[HSE06] BeLiNaF4 in Pnma, orthorhombic: computed band gap = 10.0 eV
[r2SCAN+rVV10] defect chalcopyrite zinc indium telluride, (110) slab (remark: may be polar): surface energy = 0.5 J/m²
[r2SCAN] Mg2Ni3Si in R-3m, (01-12) surface: adsorption energy of whole H2S in r2SCAN = -0.91 eV
[r2SCAN] Ag in Fm-3m, (111) surface: work function = 4.4 eV [lab value: work function 4.6 eV (fcc, (111) face, 300 K, UPS secondary electron cutoff)]
[r2SCAN] ZrN in P63/mmc: energy of formation = -2.0 eV per atom [lab value: ZrN (Fm-3m): formation enthalpy -87 kcal/mol, or -1.89 eV/atom (298 K)]
[r2SCAN] BiCd2VO6 in Cmc21: volume = 14 Å³ per atom
[r2SCAN] PtNi7Si8 in P-1, triclinic, He_{i}: binding energy of one added He atom = -3.47 eV, volume that one added He atom takes up = 6.7 Å³, change of the cell's net moment with one He atom added = 0.00 μB
[r2SCAN] HfRhSr2O6 in C2/m, monoclinic: largest atomic moment = 0.50 μB, magnetisation = 0.09 T, size of the spin polarisation at Fermi level = 100 %, lead of parallel spins over the best other order = 34 meV per magnetic atom
[r2SCAN] rock-salt CoO in Fm-3m: largest atomic moment = 2.51 μB, magnetisation = 0.00 T [lab value: ordered moment 3.8 μB (for Co, bulk)]
[r2SCAN+rVV10] InAsS in P21/m, monoclinic: elongation of the equilibrium shape = 1.59, flatness of the equilibrium shape = 1.16, mean surface energy of the equilibrium shape = 0.549 J/m², formation energy of a 5 nm particle = -0.362 eV per atom, sphericity of the equilibrium shape = 0.90
[RPBE] V6CN2 in P-31m, trigonal, (11-21) slab: adsorption energy of H by RPBE = -1.08 eV
[r2SCAN+rVV10] IrCd3Hg8Te8S4 in Cm, monoclinic: volume = 30 Å³ per atom
[HSE06] RhYO3 in Pnma, orthorhombic, neutral V_{O}, O-rich chemical potentials: defect formation energy = 3.8 eV
[r2SCAN] beta-barium tetraborate, (011) slab: surface energy = 0.8 J/m²
[PBEsol] UMoC2 in Pnma: energy of formation = -0.3 eV per atom
[r2SCAN] ordered CuAlTe1.5S0.5 in C2, monoclinic: energy of formation = -0.5 eV per atom
[r2SCAN] Ga2Zn3Ba3 in Cmcm, orthorhombic: volume = 29 Å³ per atom
[r2SCAN+rVV10] defect chalcopyrite mercury indium selenide: shear modulus = 16 GPa, Young's modulus = 41 GPa
[the study of adsorption in HSE06+D4 (starting from r2SCAN's structures)] HfOsSi in Ima2, (100) surface: adsorption energy of CO by HSE06+D4 = -3.594 eV
[r2SCAN] MgPt3 in Pm-3m: density = 16.72 g/cm³, energy above competing phases = -45 meV/atom, cohesive energy = 5.30 eV/atom, states at Fermi level = 0.95 per eV per atom
[HSE06+D3] Bi3AsTe6 in P21/m: computed band gap = 0.6 eV
[r2SCAN] Ir2Fe3 in I4/mmm, tetragonal: largest atomic moment = 3.33 μB, magnetisation = 1.27 T, size of the spin polarisation at Fermi level = 10 %, lead of parallel spins over the best other order = -16 meV per magnetic atom
[r2SCAN] Ti9O17 in P-1: volume = 11 Å³ per atom [lab value: volume 10.45 Å³/atom (diffraction)]
[r2SCAN+rVV10] La2O2(O2) in C2/m: net moment = 0.0 μB per atom